Calculated properties

With DFT-PBE, we obtain for cubic argentous oxide (remark: without LO-TO splitting) a highest optical phonon frequency at Γ of 514 cm^-1. In experiments on Ag2O (Pn-3m), the highest zone-centre phonon is 540 cm⁻¹ (powder, 300 K, far-infrared absorption).
Calculations on CsCl-type CdSc with DFT-PBEsol yield an elastic stiffness constant C44 of 64.26 GPa, a ν_VRH of 0.297, a longitudinal wave velocity of the polycrystalline aggregate of 4.514 km s⁻¹, a transverse wave speed cT in a polycrystalline solid of 2.426 km s⁻¹ and a ΘD (elastic) of 292.0 K.
With PBE0@PBE, we obtain for orthorhombic Ag2AuCl3 in Cmcm a calculated minimum vertical band gap of 2.246 eV.
Calculations on hexagonal SrKCO3F in P-6m2 (+2% (0001) biaxial strain) with DFT-PBE (remark: doubtful) yield a hole conductivity effective mass (directional harmonic mean) of 2.126 m_0.
With DFT (LDA), we obtain for Ge2ZrTiO6 in Amm2 (remark: doubtful: it includes the strain energy of another functional's geometry) an E_form of -2.56 eV atom⁻¹.
With DFT (LDA), we obtain for tetragonal ordered FeSe0.5Te0.5 in P4mm an atomic volume of 18.3 A^3/atom.
With DFT-PBEsol, we obtain for cubic yttrium hexaboride in Pm-3m a ρ of 3.768 g/cc, a mean nearest-neighbour distance of 1.817 Å, a cell length a of 4.077 Å and an average of the 24 shortest interatomic distances from the Y site of 2.995 Å. In experiments on it, the density is 3.72 g/cm³ (cubic) and a = 4.07 Å (D2_1 (CaB6 type)).
With PET-MAD-S 1.6 (machine-learned potential), we obtain for orthorhombic ordered Hf0.75Zr0.25O2 in Pmm2 an atomic volume of 11.2 A^3/atom.
With DFT-PBE, we obtain for trigonal ordered Sc0.5Al0.5N in P3m1 an atomic volume of 12.5 A^3/atom.
Calculations on MgCo6P4 in P-6m2 with DFT-r2SCAN yield a calculated VBM–CBM gap of 0.00 eV.
Calculations on trigonal MoSiC2 in P3m1 (+2% (10-10) biaxial strain) with PET-MAD-S 1.6 (machine-learned potential) yield an energy relative to the unstrained structure of 11.56 meV/atom and a mean biaxial stress (tension positive) of 8.029 GPa.
With DFT-PBEsol, we obtain for KLaHf2O6 in Amm2 an atomic volume of 13.6 A^3/atom.
Calculations on trigonal nickel dichloride in P-3m1 with MS2 yield a net magnetic moment μ of 0.67 μB per atom.
Calculations on cubic Ni2V3NbB in Fd-3m with DFT-PBE yield a net magnetic moment μ of 0.28 μB per atom.
Calculations on rhombohedral PtRh5B6 in R32 (+1% (0001) biaxial strain) with MACE-MPA-0 (machine-learned potential) yield an atomic volume of 10.3 A^3/atom.
Calculations on tetragonal niobium monohydride in I4/mmm (-1.5% (001) biaxial strain) with rSCAN yield a DOS within ~0.2 eV of EF of 0.472 states/eV per atom and a mean carrier speed at the Fermi energy of 5.070 10⁵ m/s.